First-principles data

compound; symmetry; case; measured; theory; remark; result
HgCdSSe; R3m, No. 160; -; -; HSE; -; calculated electronic band gap 0.7 eV
CdZn3O4; P-43m, No. 215; -; -; SevenNet-l3i5 (machine-learned potential); -; volume per atom 13 Å^3/atom
arsenic triiodide; R-3, No. 148; -; volume = 40.19 Å³/atom (diffraction); DFT-LDA; -; volume per atom 35 Å^3/atom
Ta2HfC3; Immm, No. 71; -; -; PET-MAD-S 1.6 (machine-learned potential); -; "Hill shear modulus 145.6 GPa; Hill Young's modulus E_H 364.8 GPa; Hill-averaged Poisson ratio 0.253; isotropic aggregate V_P 5.628 km s⁻¹; polycrystalline shear wave velocity 3.237 km s⁻¹; elastic-constant Debye temperature T_D 474.4 K"
AlGaInN3; P3m1, No. 156; neutral vacancy on the Ga sublattice, -1.5% biaxial strain in the (0001) plane of the ordered structure, 24-atom supercell, referenced to the pure elements; -; GGA-PBE; -; defect formation enthalpy ΔH_f 6.6 eV
sphalerite (zinc sulfide); -; (110) slab, 9.5 Å slab; -; GGA-PBEsol; -; surface energy γ 0.5 J/m²
LiMnPO4; I-4; Cu substituting for Mn, 1 in 5; -; vdW-DF-cx; doubtful: it includes the strain energy of another functional's geometry; substitutional energy 2.2 eV
ZnSc2GeO6; R3, No. 146; -; -; SevenNet-l3i5 (machine-learned potential); -; "elastic constant C44 56.91 GPa; Hill-averaged Poisson ratio 0.259"
InLi4Na2Sb; R-3m, No. 166; neutral vacancy on the Na sublattice, 32-atom host supercell; -; AM05; -; N(E) within ~0.4 eV of E_F 0.332 states/eV per atom
AlIn3As4; R3m, No. 160; neutral antisite Al on the As sublattice (site 4 of 4), 32-atom host supercell; -; GGA-PBEsol; -; "average outward relaxation of the first-neighbor shell around the defect 0.025 Å; maximum displacement of a host atom from its unrelaxed position 0.065 Å"
Be3Cd2Mg3S8; Cmm2, No. 35; -; -; PET-OMat-S (machine-learned potential); -; ΔE_f -1.0 eV/atom
ReNa2I4Br2; -; 2D form; -; HSE; -; calculated electronic band gap 2.5 eV